Task: estimate the r²SCAN result for ordered ZnS0.5Se0.25Te0.25 (P3m1, No. 156) (uniaxial [0001] strain of -1%).
Answer: volume 22.4 Å³ per atom

Task: estimate the GGA-PBEsol result for TaVB4 (Pmma).
Answer: density of states within about 0.4 eV of the Fermi level 0.395 states/eV per atom, shear modulus (Hill average) 229.9 GPa, Young's modulus (Hill average) 551.6 GPa, Poisson's ratio (Hill average) 0.200, longitudinal speed of sound in a polycrystal 8.230 km/s and transverse speed of sound in a polycrystal 5.042 km/s

Task: estimate the PET-MAD-S 1.6+D3(BJ) (machine-learned potential) result for NO2 (P-1) (at 3 GPa).
Answer: volume 11.0 Å³ per atom
When NO2 (P21/c) at ambient pressure is measured, the volume is 13.54 Å³/atom (228 K, diffraction).

Q: What does PET-OMat-S+D3(BJ) (machine-learned potential) give for GeI3F (Pnma, No. 62) (4.5 GPa)?
A: The volume is 28.8 Å³ per atom.

Q: What does GGA-PBEsol give for Nb3V2Te4 (Cm)?
A: The density is 8.118 g/cm³, the mean distance to the nearest neighbour is 2.707 Å, the lattice constant a is 14.28 Å, the lattice constant b is 3.572 Å, the lattice constant c is 10.07 Å and the β of the conventional cell is 134.8 °.

Task: estimate the r²SCAN result for Ti3Ru4Ni2Al3 (P-3m1).
Answer: net magnetic moment 0.09 μB per atom

Q: What does HSE give for TiPdPb (F-43m, No. 216)?
A: The formation energy is -0.43 eV per atom.

Q: What does LAK give for ordered LuTe0.5S0.5 (P63/mmc, No. 194)?
A: The calculated band gap is 0.00 eV.